Computed values

| crystal | space group | system | experiment | method | atomic volume [Å³ per atom] |
|---|---|---|---|---|---|
| PbVO3 | P4mm | - | volume 13.49 Å³/atom (293 K, diffraction) | r2SCAN | 14 |
| Cu2RbP | R-3m, #166 | - | - | HSE06 | 27 |
| ilmenite SnMgO3 | - | - | - | PBE0 | 11 |
| WCrRa2O6 | I4/mmm, #139 | - | - | r²SCAN+U+rVV10 | 14 |
| Hf2LuCsO6 | P-3m1, #164 | - | - | HSEsol | 13 |
| MoKCs2F6 | Fm-3m, #225 | - | - | PBE | 20 |
| MnBr2 | Pnnm, #58 | - | - | r²SCAN+U | 27 |
| AlCuTi | P63/mmc, #194 | - | - | r2SCAN | 15 |
| KAgTe | P63/mmc | - | - | PBE | 33 |
| Ga12RhU4 | Im-3m, #229 | - | - | r2SCAN | 19 |
| CrFeLi2O4 | C2/c, #15 | - | - | PBE | 9 |
| Pt4BaGe4 | P42/nmc, #137 | no spin | - | r2SCAN | 19 |
| MnCd3Se4 | P-43m, #215 | - | - | r2SCAN | 28 |
| Ba2NdNbO6 | I4/m | no spin | Ba2NdNbO6 (C2/m): volume 15.69 Å³/atom (diffraction) | PBE | 16 |
| Cr2Mn2TlO8 | Cmcm, #63 | - | - | r²SCAN+rVV10 | 14 |
| Tc2BiNaO6 | R32, #155 | - | - | HSE06 | 12 |